DFT results

Formula & Space group & Case & Functional & Remark & Result & experiment \\
\hline
Hf$_{2}$PtNiGe$_{2}$ & P-4m2 & - & PET-OMat-S (machine-learned potential) & - & bulk modulus 144 GPa & - \\
SnSi$_{5}$ & I-4m2 & +2.4% uniaxial strain along [110] & PET-OMAD-S (machine-learned potential) & - & energy relative to the unstrained cell 3.108 meV/atom; uniaxial stress, positive in tension 1.927 GPa & - \\
NaCl-type lanthanum monoxide & - & -3% biaxial strain in the (001) plane & r2SCAN & - & volume 16.3 Å³/atom & - \\
CrNiP & P-62m & - & PBEsol & - & lowest optical phonon at the zone centre (negative if imaginary) 153.1 cm⁻¹ & - \\
LiScSTe & P3m1 & - & PBEsol & - & volume 23.2 Å³/atom & - \\
RhAu$_{2}$Zn$_{3}$ & P4/mmm & - & HISS & - & density of states within about 0.2 eV of the Fermi level 0.192 states/eV per atom & - \\
Ti$_{3}$Nb$_{3}$Al$_{2}$C$_{4}$ & P3m1 & - & r2SCAN & - & density of states within about 0.4 eV of the Fermi level 0.313 states/eV per atom & - \\
MoPt$_{3}$ & Pmmm & - & PBEsol & - & density of states within about 0.2 eV of the Fermi level 0.718 states/eV per atom; mean Fermi velocity 5.324 10⁵ m/s; Drude plasma energy (mean over directions) 6.593 eV; resistivity times mean free path, ρλ (mean over directions) 7.164 10⁻¹⁶ Ω m² & - \\
tin diselenide & C222$_{1}$ & - & PBEsol & doubtful & mean electronic relative permittivity 8.588; long-wavelength refractive index (mean over directions) 2.930 & SnSe2 (P-3m1): electronic permittivity = 9.4 (along c), refractive index = 2.88 (along c) \\
RuCu$_{2}$Al$_{3}$ & P4/mmm & - & PBEsol & - & formation energy -0.42 eV/atom & - \\
titanite-type CaGe$_{2}$O$_{5}$ & C2/c & +2% biaxial strain in the (001) plane, other dimensions held & SevenNet-0 (machine-learned potential) & - & energy relative to the unstrained cell 8.170 meV/atom; mean in-plane stress, positive in tension 5.298 GPa & - \\
K$_{2}$Li$_{4}$BiSb & Pmm2 & - & PBEsol & without LO-TO splitting & highest zone-center phonon 386 cm-1 & - \\